Calculated properties

fcc nickel | DFT (LDA) | bulk modulus: 254 GPa; vs expt.: bulk modulus 187.6 GPa (0 K)
rock-salt yttrium monobismuthide | MACE-MPA-0 (machine-learned potential) | bulk modulus: 52 GPa
MgZnO2 (space group R-3m) | rigid-ion Morse (force field) | bulk modulus: 179 GPa
Sn2SeO3 (space group R-3m) | SevenNet-l3i5 (machine-learned potential) | bulk modulus: 67 GPa
HfW2MoN4 (space group P3m1, trigonal) | PET-MAD-S 1.6 (machine-learned potential) | bulk modulus: 314 GPa
FeNiCdPb (space group P4mm, tetragonal) | PET-OMat-S (machine-learned potential) | bulk modulus: 75 GPa
In3Ga3As5Sb (space group Pm, monoclinic) | SevenNet-0 (machine-learned potential) | bulk modulus: 45 GPa
YSc2Al2N5 (space group R3m, rhombohedral) | MACE-MPA-0+D3(BJ) (machine-learned potential) | bulk modulus: 211 GPa
Lu2TaNbO8 (space group P2, monoclinic) | MACE-MPA-0 (machine-learned potential) | bulk modulus: 116 GPa
CdHgZnSe3 (space group C222, orthorhombic) | PET-OMat-S (machine-learned potential) | bulk modulus: 47 GPa
Li3Ga (space group Fm-3m, cubic), in the unit cell of Li3Ag | MACE-MPA-0 (machine-learned potential) | bulk modulus: 19 GPa
ordered In0.5Al0.5N (space group R-3m, rhombohedral) | PET-OMat-S (machine-learned potential) | bulk modulus: 189 GPa
MgAg4Sn (space group F-43m) | MACE-MPA-0 (machine-learned potential) | bulk modulus: 62 GPa
Ge3Si2C (space group P3m1, trigonal) | GFN1-xTB (tight binding) | bulk modulus: 91 GPa
trilithium arsenide (space group Fm-3m, cubic) | vdW-DF-C09 | bulk modulus: 43 GPa
CsBa2PBr2 (space group P-6m2, hexagonal) | DFT (LDA) | bulk modulus: 28 GPa
Sr2ZrSnO6 (space group P4/mmm, tetragonal) | rigid-ion Morse (force field) | bulk modulus: 167 GPa
ZrW3C2 (space group P6_3/mmc, hexagonal) | SevenNet-0 (machine-learned potential) | bulk modulus: 208 GPa
zinc-blende indium monobismuthide | PET-OMat-S (machine-learned potential) | bulk modulus: 30 GPa
rock-salt mercury(II) telluride, relaxed from the rocksalt structure | DFT (PBE) | bulk modulus: 47 GPa; vs expt.: HgTe (F-43m): bulk modulus 47.59 GPa
Cs2Na2Sb2O5 (space group Cm, monoclinic) | MACE-MPA-0 (machine-learned potential) | bulk modulus: 15 GPa
Ca2TiMnO6 (space group P4/mmm, tetragonal) | SevenNet-l3i5 (machine-learned potential) (remark: not the ground state) | bulk modulus: 154 GPa
Ta5Mo3 (space group R32, rhombohedral) | EAM (force field) | bulk modulus: 215 GPa
ordered PbS0.5Se0.5 (space group C2/m, monoclinic) | DFT (r2SCAN) | bulk modulus: 54 GPa